r2SCAN run on RuCrMg2O6 (R3) finished: net moment = 0.00 μB/atom
r2SCAN run on Ni3Fe3H2 (Cmmm) finished: density = 8.02 g/cm³, energy above competing phases = 54 meV/atom, cohesive energy = 4.10 eV/atom, states at Fermi level = 0.40 per eV per atom
r2SCAN run on double perovskite TaLa2NaO6 finished: net moment = 0.00 μB/atom
r2SCAN run on Ir3W2B5 (Immm), treated as non-magnetic finished: energy of formation = 0.10 eV/atom
HSE06 run on Pr6O10 (P1) (remark: 4f levels left out) finished: computed band gap = 5.14 eV
HSE06 run on As2I4NH3 (P1) finished: computed band gap = 2.13 eV
HSE06 run on Fe2LiNaCl6 (Pmn21) finished: computed least direct gap = 3.79 eV
BEEF-vdW run on AlMoMn2 (Fm-3m) finished: largest atomic moment = 0.70 μB, magnetisation = 0.24 T, size of the spin polarisation at Fermi level = 90 %, lead of parallel spins over the best other order = 30 meV per magnetic atom
r²SCAN+U run on Ca2Fe3O7 (R3m) finished: net moment = 0.00 μB/atom
HSE06 run on rock-salt PbTe (Fm-3m) finished: computed band gap = 1.20 eV; vs experiment: band gap 0.31 eV (rock salt, 300 K)
r2SCAN run on NaCa2N6 (I4/mmm) finished: density = 2.74 g/cm³, energy above competing phases = 29 meV/atom, cohesive energy = 4.21 eV/atom, states at Fermi level = 0.51 per eV per atom
r²SCAN+D4 run on Cu2SO4 (Fddd) finished: density = 4.32 g/cm³, energy above competing phases = 83 meV/atom; vs experiment: density 3.605 g/cm³
HSEsol run on RbGeCl3 (Ama2) finished: volume = 31.1 Å³/atom; vs experiment: RbGeCl3 (P21/m): volume 30.86 Å³/atom (diffraction)
r2SCAN run on ZnErF5 (C2/c) finished: energy of formation = -3.63 eV/atom
r²SCAN+U run on V2Ag3F14 (R-3) finished: computed band gap = 0.00 eV
PBE run on IrLaH6 (R-3m) finished: net moment = 0.00 μB/atom
PBE run on Ga2Ni6Si (P-62m) finished: density = 8.23 g/cm³, energy above competing phases = 25 meV/atom, cohesive energy = 4.65 eV/atom, states at Fermi level = 0.64 per eV per atom
r2SCAN run on ScRh2Sn (Fm-3m) finished: bulk modulus = 170 GPa
r2SCAN run on CrLiGe2O6 (C2/c) finished: bulk modulus = 111 GPa
r2SCAN run on K3Nb3O6(BO3)2 (P31m) finished: computed least direct gap = 2.94 eV
r²SCAN+rVV10 run on NaLiS (P-43m), metal: Na finished: reduction limit against Na = 0.00 V, capacity for Na of the first step of reduction = 0 mAh/g, oxidation limit against Na = 1.89 V, capacity for Na of the first step of oxidation = 216 mAh/g
Slack's formula on r²SCAN's elastic constants run on Hg3Tl4O4 (P2/m) finished: lattice thermal conductivity at 300 K by Slack's formula = 0.3 W/(m K)
r2SCAN run on PdTlF6 (P42/m) finished: net moment = 0.00 μB/atom
r2SCAN run on BiSc (P63/mmc), treated as non-magnetic finished: volume = 27.7 Å³/atom